rev-vdW-DF2 run on USi3 in Pm-3m finished: cell volume per atom = 16.3 Å³ per atom [measured: volume = 16.44 Å³/atom (diffraction)]
r²SCAN run on Ag7PbP3S12 in P21/c finished: cell volume per atom = 21.9 Å³ per atom [measured: volume = 21.37 Å³/atom (293 K, diffraction)]
HSE06 run on pyrochlore Y2Ti2O7 in Fd-3m finished: cell volume per atom = 11.6 Å³ per atom [measured: volume = 11.70 Å³/atom (293 K, diffraction)]
PBE0 run on T′-neodymium cuprate finished: cell volume per atom = 13.6 Å³ per atom [measured: volume = 13.57 Å³/atom (293 K, diffraction)]
HSE06 run on cubic silicon diphosphide finished: cell volume per atom = 15.4 Å³ per atom [measured: volume = 15.28 Å³/atom (diffraction)]
vdW-DF2 run on lanthanum zirconate pyrochlore finished: cell volume per atom = 15.3 Å³ per atom [measured: volume = 14.35 Å³/atom (diffraction)]
BEEF-vdW run on C14 Laves phase Cr2Ti finished: cell volume per atom = 13.5 Å³ per atom [measured: volume = 14.05 Å³/atom (diffraction)]
BEEF-vdW run on Cu2InMn in Fm-3m, no. 225 finished: cell volume per atom = 15.5 Å³ per atom [measured: volume = 15.02 Å³/atom (diffraction)]
optB86b-vdW run on cubic BaF2 in Fm-3m finished: cell volume per atom = 19.7 Å³ per atom [measured: volume = 19.86 Å³/atom (diffraction)]
LDA run on CaTa4O11 in P6322 finished: cell volume per atom = 12.5 Å³ per atom [measured: volume = 12.81 Å³/atom (diffraction)]
vdW-DF3-opt2 run on HoIr2 in Fd-3m finished: cell volume per atom = 17.6 Å³ per atom [measured: volume = 17.51 Å³/atom (diffraction)]
r2SCAN+rVV10 run on Na2W2O7 in Cmce finished: cell volume per atom = 14.1 Å³ per atom [measured: volume = 14.36 Å³/atom (diffraction)]
revPBE run on CeCoIn5 in P4/mmm, no. 123 finished: cell volume per atom = 23.9 Å³ per atom [measured: volume = 22.80 Å³/atom (diffraction)]
r2SCANh run on copper metaborate (CuB2O4) in I-42d, no. 122 finished: cell volume per atom = 8.8 Å³ per atom [measured: volume = 8.82 Å³/atom (diffraction)]
HSE06+D3 run on AgBiP2S6 in P-1, no. 2 finished: cell volume per atom = 20.7 Å³ per atom [measured: volume = 21.67 Å³/atom (293 K, diffraction)]
rev-vdW-DF2 run on NiSc in Pm-3m, no. 221 finished: cell volume per atom = 15.5 Å³ per atom [measured: volume = 15.94 Å³/atom (diffraction)]